Q: What does HSE06@PBE give for the (10-10) surface of wurtzite AlAs (P63mc) (10.4 Å film)?
A: The calculated band gap is 2.23 eV.
As measured, bulk AlAs (cubic, F-43m) has a band gap of 2.16 eV (indirect).

Task: estimate the HSE06@PBE result for rutile-type silicon dioxide.
Answer: calculated band gap 7.16 eV
As measured, SiO2 (P42/mnm) has an optical gap of 8.75 eV (single crystal, 290 K, optical absorption threshold).

Q: What does MS2 give for a sheet of AsSbBr3I3?
A: The calculated band gap is 2.98 eV.

Q: What does HSE06@PBE give for jadeite (NaAlSi2O6) (C2/c, #15)?
A: The calculated band gap is 7.32 eV.

Q: What does HSE06@PBE give for a two-dimensional crystal of boron nitride (P-6m2, #187) (number of layers: 1)?
A: The calculated band gap is 5.65 eV.
Experiment gives BN (P-6m2) an optical gap of 5.83 eV (film, 1 layer, UV-vis absorption).

Task: estimate the HSEsol result for a two-dimensional crystal of cobalt dichloride (P-3m1, #164) (layer count 3).
Answer: calculated band gap 3.80 eV
As measured, CoCl2 (R-3m) has a band gap of 3.9 eV (film, 1 layer, scanning tunnelling spectroscopy at low temperature).

Q: What does r2SCAN give for the (010) surface of AgAlSSe (Cc) (12.2 Å film)?
A: The calculated band gap is 2.14 eV.

Q: What does HSE06@PBE give for a sheet of NbS2Cl2 (C2/m) (1 layer)?
A: The calculated band gap is 2.52 eV.
As measured, bulk NbS2Cl2 (C2/m) has a band gap of 1.89 eV (single crystal, 298 K, indirect, optical absorption).